According to r2SCAN0, antifluorite magnesium silicide has a calculated direct band gap of 3.49 eV, a D$_{calc}$ of 2.01 g/cm3 and an E$_{compound}$ − E$_{competing}$ phases of -92 meV atom⁻¹. In the lab, it shows a smallest direct gap of 2.17 eV and a density of 1.94 g/cm³ (cubic, 298 K).
At the HSE level, hexagonal lithium peroxide shows a calculated direct band gap of 4.69 eV, a D$_{calc}$ of 2.38 g/cm3 and an E$_{compound}$ − E$_{competing}$ phases of -5 meV atom⁻¹. In the lab, it shows an optical gap of 3.0 eV (powder, 295 K, UV/Vis diffuse reflectance) and a density of 2.26 g/cm³.